Computed values

Calculations on CsSnSe3 (P-1) with PBEsol (remark: doubtful) yield an ε_∞ (isotropic average) of 6.412 and an orientationally averaged refractive index in the long-wavelength limit of 2.532. Calculations on Na2In2OSe3 (C2) with HLE16 yield an ε_∞ (isotropic average) of 4.005 and an orientationally averaged refractive index in the long-wavelength limit of 2.001. With LDA, we obtain for zinc-blende ZnSe (remark: doubtful) an ε_∞ (isotropic average) of 7.575 and an orientationally averaged refractive index in the long-wavelength limit of 2.752. In experiments on it, the electronic permittivity is 5.75 (286 K) and the refractive index is 2.61 (at 600 nm). With PBEsol, we obtain for CdMgZnTe3 (Cc) an ε_∞ (isotropic average) of 7.631 and an orientationally averaged refractive index in the long-wavelength limit of 2.763. Calculations on NaLi2AuI4 (I-42m) with r²SCAN yield an ε_∞ (isotropic average) of 3.523, an orientationally averaged refractive index in the long-wavelength limit of 1.877 and an extraordinary minus ordinary refractive index of 0.045. With PBEsol, we obtain for ordered In2Si1.5Ge0.5O7 (R-3m) an ε_∞ (isotropic average) of 4.435, an orientationally averaged refractive index in the long-wavelength limit of 2.106 and an extraordinary minus ordinary refractive index of -0.023. Calculations on LiNbO2 (P63/mmc) with AM05 yield an ε_∞ (isotropic average) of 8.515 and an orientationally averaged refractive index in the long-wavelength limit of 2.918. With r2SCAN+D3(BJ)-ATM, we obtain for NaLi2O3 (R32) an ε_∞ (isotropic average) of 2.647, an orientationally averaged refractive index in the long-wavelength limit of 1.627 and an extraordinary minus ordinary refractive index of 0.283. With LDA, we obtain for Rb2MgI4 (I4/mmm) an ε_∞ (isotropic average) of 3.432, an orientationally averaged refractive index in the long-wavelength limit of 1.853 and an extraordinary minus ordinary refractive index of -0.033. Calculations on ordered BaGaAlSe2.5S1.5 (P1) with r²SCAN yield an ε_∞ (isotropic average) of 4.775 and an orientationally averaged refractive index in the long-wavelength limit of 2.185. With PBEsol, we obtain for Cs5HBr4 (C2/m) an ε_∞ (isotropic average) of 2.744 and an orientationally averaged refractive index in the long-wavelength limit of 1.656. Calculations on β-Ga2Se3 (+1.6% (001) biaxial strain, out-of-plane dimension fixed) with PBEsol (remark: doubtful) yield an ε_∞ (isotropic average) of 8.258 and an orientationally averaged refractive index in the long-wavelength limit of 2.874. Experimentally, unstrained Ga2Se3 (F-43m) has a refractive index of 2.7 (Wemple-DiDomenico fit to the index from reflectance below the gap). Experimentally, unstrained Ga2Se3 (phase not stated) has an electronic permittivity of 8.9.